When In6AlAs5Sb2 (Cm) (-0.5% uniaxial strain along [010]) is calculated with PET-OMat-S (machine-learned potential), the mean atomic volume is 30.4 Å³ per atom.
We ran EAM (force field) on tetragonal Ni₃Cu₃Al₂ (P4̄m2, no. 115) (-0.5% biaxial strain in the (110) plane) and found that its mean atomic volume is 12.6 Å³ per atom.
We ran PBE0@PBE on monoclinic Li₅HfP₃ (C2/c, no. 15) and found that its theoretical min. direct gap is 2.560 eV.
When ZnTe (P63mc) (+1% uniaxial strain along [0001]) is calculated with LDA, the mean atomic volume is 28.1 Å³ per atom. When unstrained ZnTe (F-43m) is measured, the volume is 28.08 Å³/atom (diffraction).
We ran GW (G0W0@PBE) on cubic Li₂S and found that its theoretical bandgap is 5.11 eV.
We ran PBE on monoclinic YGa₂AlN₄ (Cm, no. 8) and found that its conduction-band effective mass is 0.20 m_0.
We ran PBE on rhombohedral Li₂SbBiO₆ (R3, no. 146) and found that its theoretical min. direct gap is 1.961 eV.
When trigonal SnGeSi (P3̄m1, no. 164) is calculated with PBEsol, the cell length a is 4.151 Å, the length of lattice vector c is 10.23 Å, the mass density is 4.773 g cm⁻³, the mean nearest-neighbor separation is 2.466 Å, the min. Sn–1NN distance is 2.586 Å and the maximum first-shell Sn–neighbour separation r_max is 2.806 Å.